Computed values

CoNi3GeSi3 (#6); PBEsol (remark: doubtful: it includes the strain energy of another functional's geometry); enthalpy of formation -0.50 eV atom⁻¹
ZnLu2S4, two-dimensional crystal; HSE06 (remark: doubtful); valence band maximum below the vacuum level 6.89 eV
SnOS (#198); PBE; longitudinal sound speed in the polycrystalline material 4.387 km/s; polycrystalline transverse sound velocity 1.451 km/s; θ_D from the mean sound velocity 193.8 K
rocksalt barium monosulfide, at the lattice parameters of BaSe; HSE06@PBE; computed band-gap energy 3.20 eV [experiment: unstrained BaS (rock salt, Fm-3m): band gap 3.8 eV]
K2PbSnF6 (#123); r²SCAN; unit-cell parameter a 4.729 Å; c lattice constant 9.428 Å; density 4.081 g/cm^3; mean nearest-neighbour distance 2.528 Å
LiBiTi2O6 (#25); revPBE; computed band-gap energy 2.65 eV
MoMg (Pm-3m); MACE-MPA-0 (machine-learned potential) (remark: doubtful: the cell is unstable against strain in DFT); single-crystal elastic constant C11 26.34 GPa; single-crystal elastic constant C12 117.0 GPa; single-crystal elastic constant C44 90.59 GPa
ordered Ga0.875Al0.125P (#115); PBEsol; hole effective mass (harmonic mean over directions) 0.225 m_0
YSc2InN4 (I-4m2), +1% biaxial strain in the (001) plane; LDA; E_strained − E_unstrained 2.863 meV per atom; ⟨σ_∥⟩ (tension positive) 3.664 GPa
ZnTiCo6C2 (P4/mmm); MACE-MPA-0 (machine-learned potential); arithmetic mean of the Voigt and Reuss shear moduli 91.14 GPa; aggregate Young's modulus Y (VRH) 239.2 GPa; single-crystal elastic constant C11 400.5 GPa; single-crystal elastic constant C12 122.3 GPa; single-crystal elastic constant C13 121.8 GPa; single-crystal elastic constant C33 380.1 GPa
alpha-Ta2C (P-3m1), -1.5% biaxial strain in the (0001) plane; r²SCAN; E_strained − E_unstrained 12.01 meV per atom; ⟨σ_∥⟩ (tension positive) -9.229 GPa
Zn4SSeTe2 (#111); r²SCAN; effective mass of electrons 0.14 m_0
Na2PtO2 (#71), +1.2% biaxial strain parallel to (001); PBE; effective mass of electrons 0.89 m_0
15R-carborundum; LDA; computed E_g (direct) 3.217 eV [experiment: SiC (cubic, F-43m): smallest direct gap 6.0 eV (300 K)]
SiO2 (P6222), +1.5% biaxial strain in the (10-10) plane; GLLB-SC (remark: doubtful); hole effective mass (harmonic mean over directions) 3.206 m_0
Cd2AsCl (#156), -1.2% biaxial strain parallel to (0001); PBE0; computed band-gap energy 0.00 eV
SnHfO4 (#65); PBE0@PBE; computed E_g (direct) 4.665 eV
Pb3Ti2SnO9 (#99); r2SCAN+rVV10; effective mass of electrons 0.82 m_0
MnFe2PtGe2 (#156); MACE-MPA-0 (machine-learned potential); volume per atom 13.6 Å3/atom
TaW3S8 (Pmm2), at 4 GPa; r2SCAN+D3(BJ); longest S bond length in the first coordination shell 2.434 Å; relative volume change -6.020 %
face-centered cubic strontium; PBE; volume per atom 54.8 Å3/atom [experiment: volume 56.32 Å³/atom (diffraction)]
Mg6Cd2CN (#123); SevenNet-0 (machine-learned potential); enthalpy of formation -0.10 eV atom⁻¹
Sr2SnTiO6 (#87), -1.5% biaxial strain parallel to (100); PBEsol (remark: without LO-TO splitting); highest Γ-point phonon frequency 812 cm^-1
K2NiF4-type rubidium tetrafluorozincate; PBEsol; volume per atom 16.6 Å3/atom
thallium lead triiodide (TlPbI3) (#221); PBE; Hill-averaged Poisson ratio 0.344
Cu2InAlO4 (P-3m1), +3.6% uniaxial strain along [1-100]; PBE; unit-cell parameter a 3.185 Å; c lattice constant 11.58 Å; density 5.569 g/cm^3; mean nearest-neighbour distance 1.913 Å; distance from oxygen to the closest atom in its first coordination shell 1.857 Å; longest O bond length in the first coordination shell 2.097 Å
K2CuFeF6 (#123); MS2; average DOS within approximately ±0.2 eV of the Fermi level 0.257 states/eV per atom; spin polarization ratio near the Fermi energy -21.56 %; max. atomic spin moment m_s 1.624 μ_B
wurtzite GaN (P63mc), +1.6% biaxial strain in the (10-10) plane; PBE; lowest zone-centre optic mode frequency (negative when imaginary) 136.2 cm^-1
Sn3Se4S2, sheet, +2% uniaxial strain in its plane, at right angles to a shortest lattice vector, other dimensions held; PBE; effective mass of electrons 0.36 m_0
ordered Mg0.75Zn0.25O (#65); PBEsol (remark: without LO-TO splitting); highest Γ-point phonon frequency 557 cm^-1
Cu2Ag3Sn (#38), under an applied pressure of 1.5 GPa; LDA; volume per atom 15.5 Å3/atom
ordered AlSe0.5S0.5 (#187); PET-OMAD-S+D3(BJ) (machine-learned potential) (remark: without LO-TO splitting); highest Γ-point phonon frequency 469 cm^-1